When ordered YIn0.5Al0.5 in #123 is calculated with r2SCAN, the average volume per atom is 25.0 Å³ per atom.
When PbNi(SeO3)2 in Pnma is calculated with r2SCAN+U, the average volume per atom is 13.8 Å³ per atom. As measured, PbNi(SeO3)2 (Pnma) has a volume of 13.62 Å³/atom (293 K, diffraction).
We ran r2SCAN on Tb2RuB6 in #55 and found that its average volume per atom is 10.8 Å³ per atom.
We ran r2SCAN on KYHP3O10 in P-1 and found that its average volume per atom is 12.8 Å³ per atom.